DFT results

orthorhombic BaBr2 in Pnma was studied in r2SCAN+rVV10 (remark: without LO-TO splitting), where its highest zone-center phonon equals 137 cm-1.

Ge2 Se3 in R-3m was studied in r2SCAN+rVV10 (remark: without LO-TO splitting), where its highest zone-center phonon equals 263 cm-1.

ZnIn2Te4 in I-4 was studied in r2SCAN+rVV10 (remark: without LO-TO splitting), where its highest zone-center phonon equals 182 cm-1. As measured, ZnIn2Te4 (I-4) has a highest zone-centre phonon of 171 cm⁻¹ (far-infrared reflectivity).

Fe4 Mg1 Ni1 O8 in R3m was studied in r2SCAN+U (remark: without LO-TO splitting), where its highest zone-center phonon equals 681 cm-1.